At the GGA-PBE level, WC-type chromium monocarbide (biaxially strained by -1% in the (0001) plane) shows a V/N of 8.2 A^3/atom.
At the GGA-PBE level, AgCrSnS4 in P2/m (remark: doubtful) shows an electronic density of states near the Fermi level (within about 0.2 eV) of 0.071 states/eV per atom and a DOS spin polarization near E$_F$ of 33.80 %.
According to PET-MAD-S 1.6 (machine-learned potential), CsO in Immm has a V/N of 26.2 A^3/atom. In the lab, it shows a volume of 26.11 Å³/atom (diffraction).
At the GGA-PBE level, rhombohedral lithium ferrophosphate (LiFePO$_4$) in R-3 (biaxially strained by +3% in the (0001) plane) (remark: not the ground state) shows an out-of-plane strain ε$_⊥$ for the (0001) orientation of -1.887 %.
At the GGA-PBEsol level, hexagonal ordered InGa$_{0.5}$Al$_{0.5}$O$_3$ in P-6m2 shows a m$_e$* of 0.23 m₀.
According to GGA-PBE, a sheet of GaTe (+3% biaxial strain in its plane) has an electron affinity (EA) of 4.21 eV.
According to SevenNet-0 (machine-learned potential), trigonal Bi$_2$Mg$_2$Yb in P-3m1 (biaxially strained by +1.2% in the (0001) plane) (remark: without LO-TO splitting) has a top zone-centre optical mode of 178 1/cm.
According to r²SCAN, In2ScAlN4 in Cm (+2% uniaxial strain along [100]) has a m$_e$* of 0.20 m₀.
According to GGA-PBEsol, rhombohedral gadolinium(II) oxide (GdO) in R3m has a unit cell dimension a of 3.753 Å, a c of 9.218 Å, a density ρ of 7.677 g/cm^3 and a mean distance to the closest neighbouring atom of 2.296 Å.
At the GGA-PBEsol level, monoclinic NiCo$_2$RuSi$_8$ in C2/m (at a pressure of 6 GPa) shows an electronic density of states near the Fermi level (within about 0.4 eV) of 0.337 states/eV per atom.
At the r²SCAN level, a nanosheet of MoSSe (remark: doubtful) shows an ionization potential of 5.65 eV.
According to rigid-ion Morse (force field), orthorhombic Ti$_3$SrBa$_2$O$_9$ in Cmmm (+3% equibiaxial strain in (001), other strain components zero) has a strain energy per atom of 23.14 meV atom⁻¹ and an average in-plane stress (tensile positive) of 9.058 GPa.
According to r²SCAN, hexagonal GaAlSr in P-6m2 has a V/N of 26.8 A^3/atom.
According to HSE06@PBE, trigonal ZnAgLaAs$_2$ in P3m1 has a calculated band gap of 0.67 eV.
According to PET-OMat-S (machine-learned potential), hexagonal MoSiC$_2$ in P6$_3$mc has a V/N of 11.7 A^3/atom.
According to GGA-PBE, tetragonal ordered Rb$_{0.5}$K$_{0.5}$H in P4/mmm has a m$_e$* of 0.52 m₀.
At the LDA level, rhombohedral ordered In$_{0.5}$GaAl$_{0.5}$O$_3$ in R3 shows a calculated band gap of 2.88 eV.
At the GGA-PBE level, antiperovskite Sc$_3$BIn (remark: doubtful: differences from other cells or methods may come from unequal k-meshes, smearings or other settings) shows an incompressibility of 78 GPa.
According to B3PW91, hexagonal ordered W$_{0.5}$Mo$_{0.5}$SSe in P-6m2 has a calculated band gap of 1.40 eV. Experimentally, W0.5Mo0.5SSe (alloy, P63/mmc) has an optical gap of 1.74 eV (nanostructure, UV-Vis absorbance).
At the LDA level, trigonal ordered In$_{0.5}$Al$_{0.5}$As$_{0.5}$Sb$_{0.5}$ in P3m1 shows a V/N of 27.8 A^3/atom.
At the HSEsol level, double perovskite barium indium tantalate shows a calculated smallest valence-to-conduction band gap at the same k-point of 5.806 eV.
At the GGA-PBE level, monoclinic TaNb$_2$TiO$_8$ in Pm (biaxially strained by +1.2% in the (010) plane) (remark: doubtful) shows a total magnetic moment per atom of 0.02 Bohr magnetons per atom.
At the r²SCAN+D3(BJ)-ATM level, monoclinic MoHf$_3$N$_2$ in Cc shows an electronic density of states near the Fermi level (within about 0.4 eV) of 0.378 states/eV per atom.
At the HSE06@PBE level, rhombohedral ordered GeSe$_{0.5}$Te$_{0.5}$ in R-3m shows a calculated band gap of 0.44 eV.